Computed values

We ran r2SCAN meta-GGA on a film with its surfaces parallel to the (001) planes of intermetallic Al2Cu (parent-cubic {111} orientation, with a thickness of about 13 Å) and found that its computed E_gap is 0.00 eV.
When intermetallic LiPt (11-20) (space group #187) (6.9 Å thick) is calculated with GGA-PBE, the computed E_gap is 0.00 eV.
We ran WC on a film with its surfaces parallel to the (111) planes of Zr (about 10 Å thick, with hafnium in place of the outermost zirconium) and found that its computed E_gap is 0.00 eV.
We ran HSE06 hybrid DFT on 3C-SiC and found that its computed E_gap is 2.25 eV. Measurements on it find a band gap of 2.3 eV.
When a two-dimensional (2D) nanosheet of PbBi2Se4 (lead bismuth selenide) (space group #166) (2L) is calculated with HSE06 hybrid DFT, the computed E_gap is 0.94 eV. When bulk PbBi2Se4 (R-3m) is measured, the band gap is 0.32 eV.
We ran GGA-PBE on In3AsSb2 (100) (space group #119) (9.2 Å thick) and found that its computed E_gap is 0.57 eV.
When ordered In0.6Al0.4P (space group #8) is calculated with GGA-PBEsol, the computed E_gap is 1.12 eV. In experiments on In0.6Al0.4P (alloy, P63mc), the band gap is 2.23 eV (nanostructure, 300 K, photoluminescence).
We ran PW91 on SnS2 (tin sulfide) (space group #227) and found that its computed E_gap is 1.19 eV. In the lab, SnS2 (hexagonal, P-3m1) shows a band gap of 2.3 eV.
We ran PBE+D3 on ordered Mg0.5Zn0.5O (010) (space group #65) (3.9 Å thick) and found that its computed E_gap is 0.00 eV. Measurements on Mg0.5Zn0.5O (alloy, P63mc) find a band gap of 4.5 eV (film).
When the (10-10) face of ZnO (zinc oxide) (8.5 Å thick) is calculated with HSE06@PBE, the computed E_gap is 2.63 eV. In the lab, bulk ZnO (hexagonal, P63mc) shows a band gap of 3.3 eV.
We ran PBE+D3(BJ) on a two-dimensional (2D) nanosheet of Sn3ZnO4 (tin zinc oxide) (space group #107) (2L) and found that its computed E_gap is 1.61 eV.
We ran HSE06@PBE on M-type LuTaO4 (010) (16.3 Å thick) and found that its computed E_gap is 5.45 eV.
We ran PBE+D3(BJ) on Ga2InAsSb2 (space group #119) and found that its computed E_gap is 0.00 eV.
We ran GGA-PBEsol on the (111) surface of Fe (space group Fm-3m) (13.8 Å film) (remark: doubtful) and found that its computed E_gap is 0.00 eV. In the lab, bulk Fe (Im-3m) shows a band gap of 0 eV (a metal, no gap).
When InGaN2 (space group P-4m2) is calculated with PBE0, the computed E_gap is 1.82 eV. Measurements on In0.5Ga0.5N (alloy, wurtzite, P63mc) find a band gap of 1.75 eV (film, 295 K, optical absorption).
We ran r2SCAN meta-GGA on Mg2CdZnO4 (space group P3m1) and found that its computed E_gap is 1.47 eV.
We ran r2SCAN meta-GGA on SC16 AlAs (001) (7.0 Å thick) and found that its computed E_gap is 2.04 eV. In experiments on bulk AlAs (F-43m), the band gap is 2.16 eV.
When zincblende Si0.5Ge0.5 (110) (7.9 Å slab, dangling bonds saturated with H) is calculated with PBE0@PBE, the computed E_gap is 2.49 eV. When Si0.5Ge0.5 (alloy, amorphous) is measured, the optical gap is 1.43 eV (film, hydrogenated a-Si,Ge:H, about 50 at.% Ge, magnetron sputtered, Tauc plot).
When a sheet of AlCl3 (space group C2/m) (2 layers) is calculated with PBE0@PBE, the computed E_gap is 7.58 eV.
When the (100) face of ThPd2Si2 (thorium palladium silicide) (space group #139) (6.3 Å thick) is calculated with GGA-PBEsol, the computed E_gap is 0.00 eV.
We ran rev-vdW-DF2 on a two-dimensional (2D) nanosheet of ordered In0.5Ga0.5Se (space group #164) (2L) and found that its computed E_gap is 0.95 eV.
We ran HSE06@PBE on the (0001) face of hexagonal diamond (C) (6.2 Å slab, dangling bonds saturated with H) and found that its computed E_gap is 3.37 eV. Measurements on bulk C (phase not stated) find a band gap of 5.5 eV (indirect).
When a two-dimensional (2D) nanosheet of 1T-VTe2 (space group #164) (layer count 1) is calculated with vdW-DF-C09, the computed E_gap is 0.00 eV.
When ordered ZrSn0.5Ge0.5SiN4 (space group #6) is calculated with HSE06@PBE, the computed E_gap is 2.96 eV.